DFT results

- CdPb2Se2Te [P-3m1, No. 164]: r²SCAN hole effective mass mh* harmonically averaged over directions 0.510 m_e
- Sn8Cu2AuAg [I4/mmm, No. 139]: PBEsol (remark: without LO-TO splitting) top zone-centre optical mode 151 cm-1
- wurtzite cadmium selenide [P63mc, No. 186], biaxially strained by -0.5% in the (10-10) plane: r²SCAN frequency of the lowest Γ-point optical mode (negative values denote imaginary frequencies) 33.26 cm-1, lattice thermal conductivity at 300 K, averaged over x, y and z 7.569 W m-1 K-1, lattice thermal conductivity κ⊥ (normal to c) at 300 K 7.439 W m-1 K-1, lattice thermal conductivity parallel to c (300 K) 7.829 W m-1 K-1, average κL at 300 K (isotopically pure) 7.748 W m-1 K-1 [expt.: unstrained CdSe (P63mc): thermal conductivity 9 W/(m K) (295 K); unstrained CdSe (hexagonal, P63mc): thermal conductivity 6.9 W/(m K) (single crystal, along c); unstrained CdSe (hexagonal, point group 6mm, P63mc): thermal conductivity 6.2 W/(m K) (single crystal, in the basal plane, 293 K)]
- Ga4InAs5 [Imm2, No. 44]: PBEsol ΔEf -0.28 eV/atom
- Al8NP7 [P-4m2, No. 115]: r²SCAN atomic volume 18.9 A^3/atom
- potassium hexafluoroosmate(V) [R-3, No. 148]: vdW-DF-cx magnetization M 0.38 μB/atom
- SnGe7Si4 [P1, No. 1]: PET-MAD-S 1.6 (machine-learned potential) speed of sound (longitudinal, polycrystalline) 5.269 km/s, polycrystalline transverse sound velocity 3.051 km/s, Debye temperature (elastic) 355.6 K
- Nb2WZrN4 [P3m1, No. 156]: rVV10 atomic volume 11.3 A^3/atom
- Cu2ZnSiSe2Te2 [Fmm2]: r2SCANh calculated lowest direct bandgap 1.004 eV
- La3AuZn2 [P4/mmm]: vdW-DF2 atomic volume 29.3 A^3/atom
- In4Co [I4/mmm, No. 139]: AM05 ΔEf 0.08 eV/atom
- Al3Ni2V [P4/mmm, No. 123]: r²SCAN a-axis length 2.779 angstrom, c 9.725 angstrom, mass per unit volume 5.510 g cm⁻³, avg. NN distance rNN 2.507 angstrom, Al–neighbour distance averaged over the 13 closest atoms 2.655 angstrom
- Ni2NbSi3 [P-4m2, No. 115]: SevenNet-l3i5 (machine-learned potential) elastic stiffness c44 30.50 GPa, VRH Poisson's ratio 0.396, speed of sound (longitudinal, polycrystalline) 6.066 km/s, polycrystalline transverse sound velocity 2.521 km/s, Debye temperature (elastic) 350.7 K
- NbWAl [Imma]: r2SCAN+rVV10 (remark: doubtful: it includes the strain energy of another functional's geometry) ΔEf -0.13 eV/atom
- Nb2W2GeSi7 [P4mm, No. 99]: HSE06 near-Fermi-level density of states (DOS, window half-width ≈ 0.4 eV) 0.200 states/eV per atom
- SnSiO4 [Cmmm], +2% biaxial strain in the (010) plane: HSE06 calculated lowest direct bandgap 3.569 eV
- KAgAu2Se2 [C2/m]: r²SCAN calculated lowest direct bandgap 1.990 eV
- Al7P5Sb2 [R3m, No. 160]: r²SCAN atomic volume 22.9 A^3/atom
- ZnHg3S2Te2 [Pmm2, No. 25], biaxially strained by +1.2% in the (001) plane: PET-OMat-S+D3(BJ) (machine-learned potential) strain energy 0.961 meV atom⁻¹, avg. in-plane stress (+ = tension) 0.449 GPa
- SnIrTe4 [C2/m, No. 12], uniaxial [001] strain of +1.5%: HSE06 atomic volume 28.1 A^3/atom
- Sn5Si3 [Amm2, No. 38]: r²SCAN atomic volume 29.0 A^3/atom
- In3Sc [I4/mmm, No. 139], same cell size and shape as YIn3: PBEsol resistivity–mean free path product in the basal plane 12.01 10⁻¹⁶ Ω m², ρ × λ parallel to the c axis 9.980 10⁻¹⁶ Ω m²
- Li3PTeSe3 [Cm]: MACE-MPA-0 (machine-learned potential) bulk modulus B 22 GPa
- CoNiGeSi3 [R3m], -0.8% uniaxial strain along [0001]: r²SCAN frequency of the lowest Γ-point optical mode (negative values denote imaginary frequencies) 101.7 cm-1
- half-Heusler RhScTe, biaxially strained by +1.5% in the (001) plane: PBEsol atomic volume 20.6 A^3/atom
- Al2GaYN4 [Pmm2, No. 25]: HSE06 calculated lowest direct bandgap 3.650 eV, hole effective mass mh* harmonically averaged over directions 1.523 m_e, Voigt–Reuss–Hill shear modulus 68.72 GPa, Young's modulus E in the Hill approximation 181.9 GPa, VRH Poisson's ratio 0.324, speed of sound (longitudinal, polycrystalline) 7.617 km/s
- Al4In2P3As3 [P3m1, No. 156], biaxially strained by -2% in the (0001) plane: PBEsol strain energy 9.184 meV atom⁻¹, avg. in-plane stress (+ = tension) -3.244 GPa
- YLiOS [P4/nmm, No. 129]: PET-MAD-S 1.6+D3(BJ) (machine-learned potential) (remark: without LO-TO splitting) top zone-centre optical mode 573 cm-1
- AuRbCsSb [P21/m, No. 11]: PBEsol frequency of the lowest Γ-point optical mode (negative values denote imaginary frequencies) 29.04 cm-1
- Sc3In3Sn2GeAl3 [P-1, No. 2]: HISS calculated VBM–CBM gap 0.00 eV
- TiZrMg2O6 [C2/m, No. 12]: rigid-ion Morse (force field) (remark: without LO-TO splitting) top zone-centre optical mode 884 cm-1
- RhPt [Pm-3m]: r²SCAN (remark: without LO-TO splitting) top zone-centre optical mode 167 cm-1